DFT results

1. HfZrS2Se2 (P-3m1), +3% uniaxial strain along [1-100]: MACE-MPA-0+D3(BJ) (machine-learned potential) lowest zone-centre optic mode frequency (negative when imaginary) 21.60 cm-1
2. FePtCoNi (No. 47): PBE D_calc 12.28 g/cm3, average distance from each atom to its closest neighbor 2.581 Å, a-axis length 3.640 Å, b 3.660 Å, lattice parameter c 3.742 Å, ⟨d_NN⟩ (Co site, 12-fold coordination) 2.603 Å
3. HfVN₂ (No. 123), no spin: LDA (remark: doubtful: it includes the strain energy of another functional's geometry) total energy referenced to the ferromagnetically initialised calculation -7.36 meV per V atom
4. HfC (No. 194): PBE D_calc 10.64 g/cm3, average distance from each atom to its closest neighbor 2.222 Å, a-axis length 3.849 Å, lattice parameter c 4.634 Å, ⟨d_NN⟩ (Hf site, 4-fold coordination) 2.246 Å; vs measured: HfC (fcc, Fm-3m): density = 12.67 g/cm³
5. ordered Hf₀.₇₅Zr₀.₂₅O₂ (No. 111), +0.5% biaxial strain in the (001) plane: PW91 calculated min. direct gap 4.427 eV
6. MnGe₃Te₄ (No. 65): MACE-MPA-0 (machine-learned potential) (remark: without LO-TO splitting) highest optical phonon frequency at Γ 161 cm-1
7. AlPO₄ (No. 82): r2SCAN V/N 15.4 A^3/atom; vs measured: volume = 12.94 Å³/atom (diffraction)
8. hcp Li (No. 194): PBE DOS within ~0.2 eV of E_F 0.489 states/eV per atom, average v_F 7.860 10⁵ m/s, direction-averaged Drude plasma frequency 6.482 eV, intraband plasma energy for polarisation parallel to the basal plane 6.392 eV, ħω_p,c 6.660 eV, direction-averaged resistivity scaling figure of merit (ρ_0λ) 9.671 10⁻¹⁶ Ω m²; vs measured: Li (Im-3m): plasma energy = 6.4 eV (Drude fit to optical data), plasma energy = 6.4 eV (by fitting optical data)
9. ordered Mg₀.₅Zn₀.₅O (No. 156): PBE+D3(BJ) calculated bandgap energy 1.88 eV; vs measured: Mg0.5Zn0.5O (alloy, P63mc): band gap = 4.5 eV (film)
10. antifluorite Li₂Te (No. 225): PBE static k value 8.6
11. CdHgSTe (No. 160), at 1.5 GPa: MACE-MPA-0 (machine-learned potential) lowest zone-centre optic mode frequency (negative when imaginary) 20.54 cm-1
12. In₂ScAlO₆ (No. 8), -1% uniaxial strain along [100]: PBE maximum first-shell Al–neighbour separation r_max 2.232 Å, strain averaged over the two transverse directions 0.426 %
13. MgZn₂O₃ (No. 8), +0.8% biaxial strain in the (001) plane: rigid-ion Morse (force field) strain energy 0.722 meV per atom, avg. in-plane stress (+ = tension) 1.200 GPa
14. MgIn2SiO6 (P-6m2): MACE-MPA-0 (machine-learned potential) (remark: doubtful: it includes the strain energy of another functional's geometry) ΔE_f -2.06 eV/atom
15. WRuIrCo (No. 47), +1.5% uniaxial strain along [100]: r2SCAN DOS within ~0.2 eV of E_F 0.491 states/eV per atom, average v_F 4.949 10⁵ m/s
16. A15 Cr₃Pt (No. 223), started as P42/mmc: PET-OMat-S (machine-learned potential) ΔE_f 0.00 eV/atom
17. PtNiSi₂ (No. 26), -3% biaxial strain in the (100) plane: PBE V/N 13.4 A^3/atom
18. W2MoO9 (P4/mmm), at 4 GPa: PET-OMat-S (machine-learned potential) V/N 13.9 A^3/atom
19. YNi2Si2 (I4/mmm): PBE DOS within ~0.2 eV of E_F 0.613 states/eV per atom
20. anatase-type SnO₂: r2SCAN D_calc 6.102 g/cm3, average distance from each atom to its closest neighbor 2.058 Å, a-axis length 4.005 Å, lattice parameter c 10.23 Å, shortest Sn–X distance (X any atom) 2.058 Å; vs measured: SnO2 (cassiterite, P42/mnm): density = 6.95 g/cm³ (single crystal)
21. Hf5NbCN5 (P3m1): PET-OMat-S (machine-learned potential) lowest zone-centre optic mode frequency (negative when imaginary) 66.46 cm-1
22. AgCuIn (No. 107): MS2 calculated bandgap energy 0.00 eV
23. NbRu2Al (P4/mmm), -1.2% uniaxial strain along [100]: PBE DOS within ~0.2 eV of E_F 0.318 states/eV per atom, strain energy 2.177 meV per atom, σ (uniaxial, tension positive) -3.617 GPa
24. In₄Ga₄SSe₇ (No. 6), +1.2% uniaxial strain along [010]: CHGNet 0.3.0+D3(BJ) (machine-learned potential) V/N 25.8 A^3/atom
25. ordered In₀.₇₅Ga₀.₂₅Se (No. 6), -3.6% uniaxial strain along [100], other dimensions held: r2SCAN+D4 calculated bandgap energy 1.00 eV
26. LiAg3Cl2Br2 (P4mm): PBE lowest zone-centre optic mode frequency (negative when imaginary) -137.3 cm-1, average high-frequency dielectric constant 4.833
27. Zr3Si3N8 (P-6), on the lattice of Ti3Si3N8: PBE lowest zone-centre optic mode frequency (negative when imaginary) -367.1 cm-1, average high-frequency dielectric constant 6.465
28. ZrTi2N3 (I4/mmm): PBE DOS within ~0.2 eV of E_F 0.388 states/eV per atom
29. ordered Ge₀.₁₈₇₅Si₀.₈₁₂₅ (No. 6), +0.75% biaxial strain in the (001) plane: PET-OMat-S (machine-learned potential) V/N 21.2 A^3/atom
30. ordered NiGe₀.₂₅Si₀.₇₅ (No. 6): PBE min. Si–1NN distance 2.281 Å, maximum first-shell Si–neighbour separation r_max 2.753 Å
31. AuCuV₂S₄ (No. 187): PET-OMat-S (machine-learned potential) ΔE_f -0.61 eV/atom
32. NaLiTa₂O₆ (No. 65): r2SCAN V/N 11.6 A^3/atom